Computed values

With HSE06, we obtain for NaAuSe (No. 67) a theoretical band gap of 2.78 eV.

With HSE06, we obtain for SrPtP2 (Cmcm) a theoretical band gap of 0.12 eV.

Calculations on aluminium thiophosphate (No. 16) with HSE06+D3 yield a theoretical band gap of 3.71 eV.

With HSE06, we obtain for Na5CuOTe2 (No. 99) a theoretical band gap of 2.16 eV.

With r²SCAN, we obtain for trigonal yttrium oxide sulfide a theoretical band gap of 3.41 eV. Experiment gives Y2O2S (P-3m1) a band gap of 4.8 eV.

With HSE06, we obtain for LiCa3Ag2P3 (Amm2) a theoretical band gap of 1.18 eV.

Calculations on HgHfCl4 (C2/c) with optB86b-vdW yield a theoretical band gap of 1.60 eV.

Calculations on CsNbSe3 (No. 36) with r2SCAN+rVV10 yield a theoretical band gap of 0.16 eV.

With HSE06, we obtain for scandium oxide chloride (No. 166) a theoretical band gap of 5.11 eV.

With GW (G0W0 from r2SCAN), we obtain for NaSrTi2VSiO10 (C2) a theoretical band gap of 4.88 eV.

With HSE06, we obtain for caesium tellurite (No. 150) a theoretical band gap of 4.69 eV.

With HSE06, we obtain for GaB2F7 (No. 1) a theoretical band gap of 6.61 eV.